* Li2TaNbO6 (C2), +1% uniaxial strain along [010]: PBEsol electron effective mass m* 1.84 m_e
* CuPt-ordered In2PAs (R3m): GFN1-xTB (tight binding) volume per atom 27 Å³/atom
* tin(II) selenide (P4/nmm): LDA volume per atom 26 Å³/atom; vs expt.: SnSe (Fm-3m): volume 27.27 Å³/atom (diffraction)
* AlB5N3P3 (Amm2): PBE (remark: doubtful) average DOS within approximately ±0.4 eV of the Fermi level 0.135 states/eV per atom
* Fe6Co5Ni (Pmmm), +1.6% uniaxial strain along [010]: LDA average DOS within approximately ±0.4 eV of the Fermi level 1.045 states/eV per atom, spin polarisation of the electronic states near the Fermi level -63.91 %, largest local spin magnetic moment μ_spin 2.686 μB
* AlB5N6 (R32), +1% biaxial strain in the (0001) plane: PBE+D3(BJ) volume per atom 10 Å³/atom
* O3-lithium cobaltate: PBE mass per unit volume 4.956 g cm⁻³, mean nearest-neighbour distance 1.977 Å, cell length a 2.848 Å, lattice constant c 14.01 Å, mean distance d_avg of the 6 nearest atoms from the Co site 1.933 Å; vs expt.: density 5.1 g/cm³, a = 2.816, c = 14.05 Å (layered α-NaFeO2 type (HT), powder, hydrothermally synthesised, XRD)
* ε-tantalum mononitride (P-62m): PBE enthalpy of formation -1.2 eV atom⁻¹; vs expt.: TaN (hexagonal): formation enthalpy -251 kJ/mol (298 K)
* WC-type niobium mononitride: revTPSS average DOS within approximately ±0.2 eV of the Fermi level 0.101 states/eV per atom, relative energy (rocksalt phase = 0) -213.3 meV atom⁻¹
* Ga3AsSb2 (I-4m2), on the lattice of In3AsSb2: PBEsol+D3(BJ) (remark: without LO-TO splitting) highest phonon wavenumber at q = 0 (without LO–TO splitting) 198 1/cm
* RuIrBr6 (P-31m): PBE+D3(BJ) enthalpy of formation -0.5 eV atom⁻¹
* MnPtNiIn (F-43m): PBEsol enthalpy of formation -0.2 eV atom⁻¹
* SiGe (P3m1), +1.5% uniaxial strain along [0001]: PBEsol lowest zone-center optical phonon frequency (negative if imaginary) 45.39 1/cm
* In3GaSe3S (P3m1), +0.75% biaxial strain in the (0001) plane: HSE06@PBE theoretical energy band gap 1.0 eV
* NiAs-type chromium monoantimonide (P63/mmc), at 10 GPa: PBEsol theoretical energy band gap 0.0 eV; vs expt.: CrSb (P63/mmc) at ambient pressure: band gap 0 eV (a metal, no gap)
* antifluorite rubidium sulphide, -2% biaxial strain in the (001) plane: PBE static dielectric constant ε0 6
* W3MoO12 (I4mm): PET-OMAD-S (machine-learned potential) (remark: without LO-TO splitting) highest phonon wavenumber at q = 0 (without LO–TO splitting) 1027 1/cm
* In2GaP3 (P3m1), +1.5% biaxial strain in the (0001) plane: PBEsol cell length a 4.113 Å, lattice constant c 9.878 Å, mass per unit volume 4.501 g cm⁻³, mean nearest-neighbour distance 2.462 Å, shortest P nearest-neighbour distance 2.354 Å, largest P–ligand distance in the first coordination shell 2.550 Å
* zirconium titanate (C2/m), -1.5% biaxial strain in the (001) plane, other dimensions held: PBE average in-plane stress (tensile positive) -6.216 GPa
* Sn7Si5 (P3m1), -3% biaxial strain in the (0001) plane, other dimensions held: PBEsol average DOS within approximately ±0.4 eV of the Fermi level 0.161 states/eV per atom, average in-plane stress (tensile positive) -4.283 GPa
* monoclinic CoSb2 (P21/c), +3% biaxial strain in the (001) plane, other dimensions held: PBE average DOS within approximately ±0.4 eV of the Fermi level 0.331 states/eV per atom
* Ba2NiSe3O9 (P-1): r²SCAN magnetization M 0.1 μ_B/atom
* CdSnBr6, sheet, on the lattice of ZnSnBr6: PBE mean nearest-neighbour distance 2.667 Å, z_max − z_min of the atomic positions 3.164 Å, mean distance d_avg of the 6 nearest atoms from the Cd site 2.781 Å
* Mo2GeC (P-4m2): PBEsol average DOS within approximately ±0.2 eV of the Fermi level 0.603 states/eV per atom, mean carrier speed at the Fermi energy 3.971 10⁵ m/s